Calculated properties

At the DFT (PBEsol) level, trigonal K$_{2}$PdF$_{6}$ [P$\bar{3}$m1] shows an atomic volume of 15 Å3/atom. Measurements on it find a volume of 14.68 Å³/atom (diffraction). According to OFR2, tetragonal Al$_{3}$AsSb$_{2}$ [P$\bar{4}$m2] has an effective mass of electrons of 0.19 m₀. At the DFT (PBEsol) level, hexagonal WPt$_{3}$ [P6$_{3}$/mmc] shows an E$_{f}$ of -0.2 eV per atom. At the DFT (LDA) level, monoclinic ReMo$_{2}$S$_{3}$Se$_{2}$Te [Cm] shows a N(E) within ~0.4 eV of E$_{F}$ of 0.456 states/eV per atom.